DFT results

| formula | symmetry | measured | method | remark | result |
|---|---|---|---|---|---|
| trigonal LiCa3Mg5P5S | P3m1 | - | HSE06 hybrid DFT | - | calculated Eg (direct) 3.00 eV; ΔE vs. competing phases 14 meV atom⁻¹ |
| kyanite (Al2SiO5) | - | band gap 9.4 eV (kyanite, 300 K, normal-incidence specular reflectance), density 3.6 g/cm³ (kyanite) | HSE06 hybrid DFT | - | calculated Eg (direct) 7.83 eV; crystal density 3.67 g/cm³ |
| orthorhombic BaNd2MnSeS4 | Pnma | - | HSE06 hybrid DFT | 4f levels left out | calculated Eg (direct) 2.01 eV |
| orthorhombic Ge13Se3 | Pmma | - | HSE06 hybrid DFT | - | calculated Eg (direct) 0.28 eV; crystal density 4.69 g/cm³; ΔE vs. competing phases 29 meV atom⁻¹ |
| tetragonal KNaSi2 | I41/acd | - | HSE06 hybrid DFT | - | calculated Eg (direct) 1.53 eV |
| rhombohedral PbBi2Te4 | R-3m | density 7.92 g/cm³ (trigonal) | HSE06+D3 | - | calculated Eg (direct) 0.77 eV; crystal density 8.29 g/cm³; ΔE vs. competing phases 2 meV atom⁻¹ |
| Li3Cu3As2S8 | P-4 | - | HSE06 hybrid DFT | - | calculated Eg (direct) 1.84 eV |
| hexagonal WMoSe2S2 | P-6m2 | WMoSe2S2 (alloy, P63/mmc): optical gap 1.74 eV (nanostructure, UV-Vis absorbance) | HSE06 hybrid DFT | - | calculated Eg (direct) 1.46 eV |
| monoclinic HgCd3Sb3As2P3 | P21 | - | HSE06 hybrid DFT | - | calculated Eg (direct) 1.35 eV; crystal density 5.46 g/cm³; ΔE vs. competing phases 49 meV atom⁻¹ |
| inverse spinel Mg2SnO4 | Imma | - | HSE06 hybrid DFT | - | calculated Eg (direct) 4.48 eV |
| trigonal Tl4Ge7S3 | P-3m1 | - | HSE06 hybrid DFT | - | calculated Eg (direct) 0.73 eV |
| Sc2HfO5 | C2/m | - | HSE06 hybrid DFT | - | calculated Eg (direct) 5.78 eV; calculated band gap with SOC 5.38 eV |
| wurtzite-derived BeCN2 | - | - | HSE06 hybrid DFT | - | calculated Eg (direct) 7.18 eV; crystal density 3.36 g/cm³ |
| CdZnO2 | I-42d | - | HSE06 hybrid DFT | - | calculated Eg (direct) 1.48 eV; crystal density 6.25 g/cm³; ΔE vs. competing phases 30 meV atom⁻¹ |
| Ba5In4Sb6 | Pmmn | - | HSE06 hybrid DFT | - | calculated Eg (direct) 0.75 eV; calculated band gap with SOC 0.67 eV |
| rhombohedral Cu9Cd3SnSb3Se12S | R3 | - | HSE06 hybrid DFT | - | calculated Eg (direct) 1.90 eV; crystal density 5.78 g/cm³; ΔE vs. competing phases 11 meV atom⁻¹ |
| tetragonal La2BeB2O7 | P-421m | - | HSE06 hybrid DFT | - | calculated Eg (direct) 6.65 eV; calculated band gap with SOC 6.55 eV; crystal density 5.36 g/cm³; ΔE vs. competing phases 88 meV atom⁻¹ |
| triclinic potassium pentavanadate (K3V5O14) | P-1 | - | HSE06 hybrid DFT | - | calculated Eg (direct) 3.69 eV |
| Pd2GeP2Se | P-1 | - | HSE06 hybrid DFT | - | calculated Eg (direct) 0.63 eV |
| monoclinic Mg2CdZnTe4 | Cm | - | HSE06 hybrid DFT | - | calculated Eg (direct) 2.25 eV; calculated band gap with SOC 1.98 eV |
| rhombohedral Li2Ge2Te3 | R-3m | - | r2SCANh | - | calculated Eg (direct) 1.54 eV; calculated band gap with SOC 1.34 eV; crystal density 5.12 g/cm³; ΔE vs. competing phases 122 meV atom⁻¹ |
| orthorhombic Ca2CdBi2 | Cmc21 | - | HSE06 hybrid DFT | - | calculated Eg (direct) 0.41 eV |
| CuHgZnAlTe4 | I-4 | - | HSE06 hybrid DFT | - | calculated Eg (direct) 1.52 eV |
| monoclinic Cd2SbAs | P21/c | - | HSE06 hybrid DFT | - | calculated Eg (direct) 0.54 eV |